Calculated properties

HSE06 predicts that neutral interstitial O (Oᵢ) in intermetallic NbCo₄Ag (F4̄3m, no. 216) (simulation box of 24 atoms) has a density of states within about 0.4 eV of the Fermi energy of 0.298 states/eV per atom, a spin polarization near E_F of -4.86 %, a total spin magnetic moment of the cell of 24.96 μ_B and a maximum local spin moment of 2.089 μ_B. WC predicts that the (100) face of lanthanum manganese iron silicide LaMnFeSi₂ (I4̄m2, no. 119) (7.9 Å thick film) has a density of states within about 0.2 eV of the Fermi energy of 0.761 states/eV per atom, a spin polarization near E_F of -28.07 % and a maximum local spin moment of 2.939 μ_B. r2SCAN gives the (112̄0) Ge₉C surface (R3m, no. 160) (7.8 Å thick film) a surface formation energy of 0.95 J/m². HSE06 gives P substituting for C (site 1 of 2) in Nb2VCN2 (Pm) (1 in 4) a density of states within about 0.4 eV of the Fermi energy of 0.344 states/eV per atom. N12-SX gives CuSbSF2 (Cmcm) a calculated bandgap of 3.15 eV. As measured, GaCuS2 (I-42d) has a band gap of 2.5 eV (10 K, free-exciton photoluminescence). revPBE0 predicts that chalcopyrite GaCuS₂ has a calculated largest energy gap near the Fermi level of 2.898 eV and a calculated energy of the lowest unoccupied state relative to the highest occupied state of 2.898 eV. PBEsol gives the (100) intermetallic MgRh₂Zn₂ surface (P4/mbm, no. 127) (10.3 Å thick film) a surface formation energy of 1.79 J/m². SCAN gives HfSi₂C₃ (P3m1, no. 156) (remark: doubtful: it includes the strain energy of another functional's geometry) a heat of formation of -0.18 eV/atom. HSE06 gives Hg5ZnTe6 (Pmm2) a calculated energy of the lowest unoccupied state relative to the highest occupied state of 0.185 eV. r2SCAN gives Rb2ZrClBr5 (I4mm) an a-axis lattice constant of 7.601 Å and a c of 10.58 Å. r2SCAN+D3(BJ)-ATM predicts that neutral interstitial O (Oᵢ) in intermetallic Pd₅Cu₄ (I4/mmm, no. 139) (simulation box of 27 atoms) has a density of states within about 0.4 eV of the Fermi energy of 0.863 states/eV per atom. rVV10 predicts that USOCl2 (R3m) (remark: doubtful: the cell and its end members may not have kept one structure) has a ΔE_mix vs. R3̄m UO₂Cl₂ and R3̄m US₂Cl₂ of 18.23 meV/atom. r2SCAN+rVV10 gives the (110) surface of Ti3FeIr2 (P4/mmm) (4.1 Å film) a workfunction of 4.30 eV. MACE-MPA-0 (machine-learned potential) gives the (010) surface of Sc6O5 (C2/m) (14.1 Å film) a surface formation energy of 1.36 J/m². r2SCAN gives the (112̄0) intermetallic PtPd surface (P6̄m2, no. 187) (4.1 Å thick film) a ⟨d_NN⟩ of 2.608 Å, a z_max − z_min of the slab's atomic positions of 2.640 Å and a min. internuclear distance of 2.499 Å. HSE06 predicts that a thin film exposing the (101̄0) face of barium titanium manganese selenide Ba₂TiMnSe₆ (~12 Å thick, outermost Se replaced by S) has a magnetization M of 0.30 Bohr magnetons per atom. r2SCAN predicts that the (110) intermetallic MgPtNiAl surface (F4̄3m, no. 216) (8.5 Å thick film) has a workfunction of 4.42 eV. r2SCAN+SOC gives Nb substituting for Ta (next to 10 Co and 2 Rh) in Ta3RhCo8 (P2/m) (1 in 6) a density of states within about 0.4 eV of the Fermi energy of 0.806 states/eV per atom. r2SCAN+D3(BJ) predicts that Y substituting for W in 2H-WS2 (P63/mmc) (1 in 8) has a ΔE_sub of 1.02 eV. HSE06 gives the (110) intermetallic Zr₃Pd₂Al surface (P4/mmm, no. 123) (8.5 Å thick film) a workfunction of 3.83 eV. HSE06 gives Al-site Zn (Zn_Al) (site 2 of 2) in ordered Sc₀.₃₇₅Ga₀.₃₇₅Al₀.₂₅N (Cmm2, no. 35) (1 of 4 replaced) (remark: doubtful: the cells may be in different spin or electronic states, so their differences needn't come from the stated change) a calculated largest energy gap near the Fermi level of 3.326 eV. PET-MAD-S 1.6 (machine-learned potential) predicts that Si-site C (C_Si) in orthorhombic ZnCu₂SiS₄ (1 of 4 replaced) has a ΔE_sub of 4.23 eV. PBEsol predicts that Sn-site Sb (Sb_Sn) in Sn₂Ca₆NF (I4/mmm, no. 139) (1 of 6 replaced) has a ΔE_sub of -0.18 eV. r2SCAN predicts that Sn-site Pb (Pb_Sn) (site 7 of 8) in ordered Sn₀.₅Ge₀.₁₈₇₅Si₀.₃₁₂₅ (Pm, no. 6) (1 of 16 replaced) has an a-axis lattice constant of 8.606 Å, a unit-cell parameter b of 4.243 Å, a c of 12.86 Å, an average bond length at the dopant site (4 nearest neighbors) of 2.784 Å and a relative variation of the volume per atom of 0.526 %.